Calculated properties

formula & symmetry & system & measured & functional & computed E$_g$ (direct) [eV] \\
\hline
trigonal magnesium zinc oxide MgZnO$_2$ & P3m1, No. 156 & -3% strain applied along the [0001] axis & MgZnO2 (alloy, P63mc): band gap = 4.5 eV (film) & HSE06@PBE & 3.643 \\
cubic magnesium gold fluoride MgAuF$_3$ & Pm$\bar{3}$m, No. 221 & - & - & r2SCAN meta-GGA & 1.101 \\
trigonal Cd$_2$SSe & P3m1, No. 156 & +0.75% strain applied along the [0001] axis & - & MS2 & 0.976 \\
tetragonal hafnium zirconium oxide Hf$_3$ZrO$_8$ & P$\bar{4}$m2, No. 115 & - & - & HSE06@PBE & 6.438 \\
rhombohedral bismuth sulfide Bi$_2$S$_3$ & R$\bar{3}$m, No. 166 & -1.5% biaxial strain parallel to (0001) & Bi2S3 (Pnma): smallest direct gap = 1.7 eV (electrodeposited film) & PBEsol0 & 1.978 \\
orthorhombic GeLi$_2$O$_3$ & Cmc2$_1$, No. 36 & - & optical gap = 6.0 eV & HSE06@PBE & 5.599 \\
rhombohedral CdO$_6$Rb$_2$SSe & R$\bar{3}$m, No. 166 & - & - & WC & 3.359 \\
monoclinic O$_2$Si & Cc, No. 9 & 6 GPa & O2Si (P42/mnm) at ambient pressure: optical gap = 8.75 eV (single crystal, 290 K, optical absorption threshold) & HSE06@PBE & 7.883 \\
monoclinic scandium indium aluminum nitride ScInAl$_2$N$_4$ & P2/m, No. 10 & - & - & mBJ & 2.823 \\
orthorhombic BrHgPSr & Pmm2, No. 25 & - & - & PBE+D3(BJ) & 0.921 \\
SnGeTi2O8 & P3 & at 1.5 GPa & - & HSEsol & 5.440 \\
trigonal O$_8$SiSn$_2$Ti & P3m1, No. 156 & - & - & HSEsol & 4.817 \\
tungsten sulfide WS$_2$ & - & two-dimensional crystal, biaxial in-plane strain ε = +3% & - & DFT-LDA & 1.594 \\
monoclinic GePSe$_3$ & C2/m, No. 12 & - & - & GGA-PBE & 0.865 \\
cadmium chloride CdCl$_2$ & - & two-dimensional crystal, biaxial in-plane strain ε = -1% & - & GGA-PBEsol & 4.014 \\
vacancy-ordered double perovskite Cl$_6$Cs$_2$Sn & - & - & optical gap = 4.53 eV (powder, diffuse reflectance) & GGA-PBE & 2.669 \\
trigonal lithium silver chloride LiAgCl$_2$ & P3m1, No. 156 & - & - & PBE0 & 4.069 \\
rhombohedral Li$_2$NbO$_6$Sb & R3, No. 146 & - & - & HSE06@PBE & 4.909 \\
monoclinic rubidium gold sulfide RbAu$_3$S$_2$ & C2/m, No. 12 & -0.75% strain applied along the [010] axis & - & RPBE & 1.718 \\
trigonal S$_3$TeW$_2$ & P3m1, No. 156 & - & - & PBE0@PBE & 2.301 \\
Al5PAs2Sb2 & Cm & +2.4% uniaxial strain along [001] & - & HSE06@PBE & 1.647 \\
cubic CaO$_3$Ti & Pm$\bar{3}$m, No. 221 & 12 GPa & CaO3Ti (orthorhombic perovskite, Pnma) at ambient pressure: smallest direct gap = 3.5 eV (Gamma-Gamma, approximate) & r2SCAN meta-GGA & 2.898 \\
B1 ClRb & - & 3 GPa & ClRb (NaCl type, Fm-3m) at ambient pressure: band gap = 8.2 eV & GW (G0W0 from LDA) & 8.088 \\
trigonal Mo$_2$Se$_3$Te & P3m1, No. 156 & -2.4% biaxial strain parallel to (0001) & Mo2Se3Te (alloy, P63/mmc): optical gap = 1.42 eV (1 layer, photoluminescence peak) & GW (G0W0 from LDA) & 1.447 \\
triclinic GeN$_8$Si$_2$SnZn$_4$ & P1, No. 1 & - & - & HSE06@PBE & 3.118 \\
trigonal magnesium cadmium sulfide MgCdS$_2$ & P3m1, No. 156 & - & - & BLYP & 1.833 \\
tetragonal AsBaCdF & P4/nmm, No. 129 & +3% strain applied along the [001] axis & - & PBE0@PBE & 2.493 \\
monoclinic GeN$_2$OSi & Cm, No. 8 & - & - & GGA-PBE & 3.712 \\
tetragonal CN$_2$Sr$_6$Te & P4/mmm, No. 123 & 2 GPa & - & HSE06@PBE & 0.765 \\
zinc-blende AlP & - & cell parameters taken from GaP & unstrained AlP (F-43m): smallest direct gap = 3.6 eV (298 K, at zone centre) & GGA-PBEsol & 3.309 \\
tetragonal lanthanum lutetium aluminum oxide LaLuAl$_2$O$_6$ & I$\bar{4}$2m, No. 121 & +1% biaxial strain parallel to (001) & - & GGA-PBEsol & 3.881 \\
monoclinic gallium aluminum phosphide GaAl$_2$P$_3$ & Cc, No. 9 & - & - & HSE06@PBE & 2.693 \\